According to r2SCAN, Sr$_2$Se$_3$ in P$\bar{1}$, No. 2 has a calculated band gap of 1.38 eV.

According to RPA@r2SCAN, NaCN in R3m has a formation energy of -0.28 eV/atom. Experiment gives NaCN (Fm-3m) a formation enthalpy of -22.47 kcal/mol, or -0.3248 eV/atom (298 K).

According to r2SCAN, Au$_8$In in I4/mmm, No. 139 has a density of 17.39 g/cm³, a mean distance to the nearest neighbour of 2.932 Å, a lattice constant a of 8.801 Å, a lattice constant c of 4.170 Å and a mean distance from the Au site to its 12 nearest neighbours of 2.938 Å.

According to r2SCAN+rVV10, Hf$_2$FeSi in Amm2, No. 38 has a density of states within about 0.2 eV of the Fermi level of 0.560 states/eV per atom and a mean Fermi velocity of 2.791 10⁵ m/s.

According to WC, Ba2TiRuO6 in P4/mmm has a density of states within about 0.2 eV of the Fermi level of 0.415 states/eV per atom.

At the PBEsol level, Mn$_3$ZnGe$_2$ in P6/mmm, No. 191 (on the lattice of Mn3SnGe2) shows a net magnetic moment of 1.11 μB/atom.

At the mBJ level, GeO2 in Ama2 shows an onset of strong absorption (10 per μm) of 7.186 eV, a reflectance at 589 nm of 3.687 %, a refractive index at 589 nm of 1.475, an extinction coefficient at 589 nm of 0.000, a refractive index at 193 nm of 1.668 and an extinction coefficient at 193 nm of 0.000. Measurements on GeO2 (quartz, P3121) find a refractive index of 1.735.

According to r2SCAN, Na$_5$NpO$_6$ in C2/m, No. 12 (+2.25% biaxial strain in the (100) plane) has a volume of 13.3 Å³/atom. In the lab, unstrained Na5NpO6 (C2/m) shows a volume of 13.07 Å³/atom (298 K, diffraction).

According to PBEsol, R-Nb2O5 in C2/m (+2% biaxial strain in the (010) plane, other dimensions held) has a hole mass (harmonic mean over directions) of 2.011 m_e, an energy relative to the unstrained cell of 10.76 meV/atom and a mean in-plane stress, positive in tension of 6.233 GPa.

According to TASK, FeNi2Al3 in P4/mmm has a reflectance at 589 nm of 48.85 %, a refractive index at 589 nm of 2.278, an extinction coefficient at 589 nm of 2.659, a refractive index at 193 nm of 2.021 and an extinction coefficient at 193 nm of 2.032.

According to PET-OMat-S (machine-learned potential), SrLa$_3$Mg$_4$ in I4/mmm, No. 139 has an energy relative to the P4/mmm order of -3.167 meV/atom.

At the r2SCAN level, Co2AgCu in Cm shows a density of 9.448 g/cm³, a mean distance to the nearest neighbour of 2.497 Å, a lattice constant a of 7.393 Å, a lattice constant b of 7.418 Å, a lattice constant c of 8.276 Å and a β of the conventional cell of 116.4 °.

At the PET-OMat-S (machine-learned potential) level, SrPtBr$_6$ in R$\bar{3}$, No. 148 (on the lattice of SrNiBr6) shows a bulk modulus of 29 GPa.

At the PBEsol level, Y$_2$V$_2$O$_7$ in Fd$\bar{3}$m, No. 227 (+1.5% biaxial strain in the (111) plane) shows a density of states within about 0.4 eV of the Fermi level of 0.476 states/eV per atom, a spin polarisation near the Fermi level of 98.08 %, a largest spin moment on one atom of 0.868 μB, an energy relative to the unstrained cell of 4.838 meV/atom and a mean in-plane stress, positive in tension of 4.743 GPa.

At the r2SCAN level, A15 Nb3Sn in Pm-3n shows a formation energy of -0.23 eV/atom. Experiment gives NbSn0.3333 (alloy, Pm-3n) a formation enthalpy of -21.59 kJ/mol (298 K, Knudsen effusion mass spectrometry at high temperature).

At the r2SCAN level, Cs2PuO2Cl4 in C2/m (remark: doubtful: it includes the strain energy of another functional's geometry) shows a formation energy of -2.35 eV/atom.

At the r2SCAN+D3(BJ) level, Se$_2$S in C2, No. 5 shows a shear modulus (Hill average) of 9.72 GPa, a Young's modulus (Hill average) of 24.72 GPa and a Poisson's ratio (Hill average) of 0.271.

According to r2SCAN, MoNi3 in Pmmn (+2.4% biaxial strain in the (001) plane, other dimensions held) has a mean distance to the nearest neighbour of 2.528 Å, a shortest distance from Mo to its first shell of neighbours of 2.533 Å and a longest distance from Mo to its first shell of neighbours of 2.620 Å.

At the MACE-MPA-0+D3(BJ) (machine-learned potential) level, trigonal Se in P3121 (+3% uniaxial strain along [11-20]) shows a lowest optical phonon at the zone centre (negative if imaginary) of 82.05 cm⁻¹.

At the PBEsol level, ordered CuI$_2$Br$_{0.5}$Cl$_{0.5}$ in Pm, No. 6 shows a volume of 30.0 Å³/atom.

According to PBEsol, Ba2AgLiTe2F2 in P-4m2 has a formation energy of -2.18 eV/atom.

According to SCAN+rVV10, CuC4N6 in P42/mnm (remark: doubtful) has a mean electron effective mass of 5.85 m_e.

At the LDA level, FeB-type TiSi in Pnma shows a density of states within about 0.2 eV of the Fermi level of 0.318 states/eV per atom.

According to MS-B86bl, Ru$_2$NiAl$_3$ in P4/mmm, No. 123 (-0.8% uniaxial strain along [001]) has a density of states within about 0.2 eV of the Fermi level of 0.553 states/eV per atom, an energy relative to the unstrained cell of 0.766 meV/atom and a uniaxial stress, positive in tension of -2.017 GPa.

According to OFR2, GeSe in P63/mmc has a density of states within about 0.2 eV of the Fermi level of 0.207 states/eV per atom and a mean Fermi velocity of 4.604 10⁵ m/s.

At the TM level, PtSeS in Pm, No. 6 (Pm order with 50% unlike pairs) shows a calculated band gap of 0.55 eV.

According to PBEsol+SOC, VAu$_4$ in C2/m, No. 12 (+3.6% shear strain between [010] and [100]) has a density of states within about 0.4 eV of the Fermi level of 0.780 states/eV per atom, a largest spin moment on one atom of 2.004 μB and a largest orbital moment on one atom, in size of 0.075 μB. Experiment gives unstrained VAu4 (I4/m) an ordered moment of 1 μB (for V, pulsed-field magnetization).

At the MACE-MPA-0 (machine-learned potential) level, SrAl6Zn4 in P-6m2 shows a formation energy of -0.10 eV/atom.

According to r2SCAN, LaY$_2$In$_3$Se$_6$ in C2/m, No. 12 (C2/m order with 67% unlike pairs) has a volume of 29.7 Å³/atom.

At the PBEsol level, NbAlF$_3$ in Pm$\bar{3}$m, No. 221 shows a formation energy of -1.46 eV/atom.

According to r2SCAN, La$_4$Au$_3$Ag in Pmm2, No. 25 has a lowest optical phonon at the zone centre (negative if imaginary) of 19.90 cm⁻¹.

According to r2SCAN+D3(BJ), WV$_2$S$_4$Se$_2$ in P$\bar{6}$m2, No. 187 has a calculated band gap of 0.00 eV.